the barium strontium fluoride BaSrF4 in P4/nmm (biaxially strained by +1% in the (001) plane) was studied in DFT (PBEsol), where its elastic strain energy equals 0.878 meV/atom and its average in-plane stress (tensile positive) equals 1.114 GPa. Within r2SCAN meta-GGA, Cd4SSeTe2 in P3m1 (-1.5% biaxial strain in the (0001) plane) is found to have a theoretical min. direct gap of 0.492 eV. Within DFT (PBEsol), layered perovskite Sr2MoO4 in I4/mmm (-1.2% [110] uniaxial strain) is found to have a mean strain normal to the load axis of 0.413 %. Within DFT (PBE), WMoO6 in P4mm is found to have an a-axis lattice constant of 5.331 Å, a c-axis lattice parameter of 4.066 Å, a theoretical density of 5.400 g cm⁻³, a mean NN distance of 1.821 Å and a maximum distance from W to its first-shell neighbors of 1.913 Å. NbMoS2Se2 in P-6m2 (biaxially strained by +3% in the (0001) plane) was studied in GFN1-xTB (tight binding) (remark: doubtful: it relaxed to a cell whose proportions differ from the given one's by over 8%), where its volume equals 18.6 Å3/atom. A 2D form of indium gallium telluride InGaTe2 was studied in DFT-LDA, where its mean 2D Young's modulus equals 51.79 N/m. the lead hafnium titanium oxide Pb2HfTiO6 in P4mm was studied in PBEsol+U, where its volume equals 13.4 Å3/atom. GaB3P4 in P-43m was studied in SCAN, where its compression modulus equals 127 GPa. GeHg2SnO5 in P3m1 (P = 4.5 GPa) was studied in r2SCAN+D3(BJ), where its volume change equals -7.550 %. Within HSE06+D3(BJ), SnO in Pmn21 (+1% uniaxial strain along [001]) is found to have a theoretical band-gap energy of 2.00 eV. Experimentally, unstrained SnO (P4/nmm) has a band gap of 0.7 eV. PbSe in Pm-3m was studied in rev-vdW-DF2, where its ΔEf equals -0.37 eV/atom. Measurements on PbSe (Fm-3m) find a formation enthalpy of -100.3 kJ/mol, or -0.5198 eV/atom (single crystal, from cell data at 490-600 K, recalculated to 298.15 K, electrochemical cell). the Ni-W compound NiW2 in Fm-3m was studied in MACE-MPA-0 (machine-learned potential) (remark: doubtful: the cell is unstable against strain in DFT), where its C11 equals 242.9 GPa, its C12 equals 233.9 GPa and its C44 equals -49.29 GPa. Within DFT (PBEsol), the indium gallium aluminum nitride InGa4AlN6 in Cm is found to have a theoretical band-gap energy of 1.77 eV. Within DFT (PBE), alpha-MnTe (under biaxial strain of -3% in the (0001) plane, other dimensions fixed) is found to have an average band velocity magnitude at EF of 3.433 10⁵ m/s, a largest atomic spin magnetic moment of 3.715 μB and an average in-plane stress (tensile positive) of -3.241 GPa. Measurements on unstrained MnTe (P63/mmc) find an ordered moment of 4.35 μB (single crystal, for Mn, single-crystal neutron diffraction at 90 K). the W-Mn-Pt compound W3Mn3Pt2 in P-6m2 (biaxially strained by +1.5% in the (11-20) plane) was studied in DFT-LDA, where its N(E) within ~0.2 eV of EF equals 0.957 states/eV per atom. Within SevenNet-0 (machine-learned potential), Si-XII (biaxially strained by +0.5% in the (0001) plane) is found to have a minimum optical phonon frequency ω_min at the Γ point (imaginary modes negative) of 130.1 1/cm. Ag9InSnSb in P4mm (+0.8% uniaxial strain along [110]) was studied in DFT (PBE), where its a-axis lattice constant equals 4.248 Å, its c-axis lattice parameter equals 12.95 Å, its theoretical density equals 9.426 g cm⁻³, its mean NN distance equals 2.987 Å, its shortest Ag–X distance (X in the first shell) equals 2.987 Å and its maximum distance from Ag to its first-shell neighbors equals 3.071 Å. Mn4SSeTe2 in R3m was studied in MACE-MPA-0 (machine-learned potential), where its minimum optical phonon frequency ω_min at the Γ point (imaginary modes negative) equals 31.35 1/cm. Within SCAN, a 2D form of zinc mercury bromide ZnHgBr4 (biaxially strained in plane by +3.6%) is found to have an EA of 5.03 eV. rhombohedral Ni3Se2 in R32 (-1% biaxial strain in the (0001) plane) was studied in DFT-LDA (remark: without LO-TO splitting), where its top zone-centre optical mode equals 302 1/cm. Within PBE+rVV10L, ZrTaNb2N4 in R-3m is found to have a N(E) within ~0.2 eV of EF of 0.393 states/eV per atom. In2GaAlSe6 in P-6m2 was studied in DFT (PBE), where its ΔEf equals -0.46 eV/atom. Within PET-OMat-S (machine-learned potential), cubic perovskite SrNbO3 in Pm-3m (+1% uniaxial strain along [001]) is found to have a volume of 13.8 Å3/atom. Measurements on unstrained SrNbO3 (Pnma) find a volume of 13.07 Å³/atom (diffraction). Within RPBE, the lead zirconium niobium oxide Pb3ZrNb2O9 in P4mm (+1.6% [001] uniaxial strain) is found to have a N(E) within ~0.4 eV of EF of 0.288 states/eV per atom. Sc5Al3N8 in Pm was studied in DFT (PBE), where its a-axis lattice constant equals 5.360 Å, its lattice constant b equals 3.090 Å, its c-axis lattice parameter equals 10.21 Å, its theoretical density equals 4.163 g cm⁻³, its mean NN distance equals 2.138 Å and its ∠(a, c) of the conventional cell equals 99.92 degrees. rock-salt YSe was studied in DFT (PBE), where its N(E) within ~0.2 eV of EF equals 0.509 states/eV per atom and its average band velocity magnitude at EF equals 8.343 10⁵ m/s. Within MACE-MPA-0 (machine-learned potential), the Ta-W-Co-Ni compound TaW2Co8Ni in Pmm2 is found to have a minimum optical phonon frequency ω_min at the Γ point (imaginary modes negative) of 94.05 1/cm. SnGeTe4 in P-3m1 was studied in DFT-LDA, where its ΔEf equals -0.05 eV/atom. tetragonal CrB (-0.5% [100] uniaxial strain) was studied in DFT (PBEsol), where its volume equals 8.1 Å3/atom. When unstrained CrB (Cmcm) is measured, the volume is 8.50 Å³/atom (diffraction). ZrRuSiN in R3m was studied in WC, where its volume equals 14.1 Å3/atom. the cadmium mercury iodide CdHgI4 in P-4m2 (biaxially strained by -2.25% in the (001) plane) was studied in PBE+D3, where its volume equals 41.2 Å3/atom. AlNbMo2 in Fm-3m was studied in r2SCAN meta-GGA, where its volume equals 15.9 Å3/atom.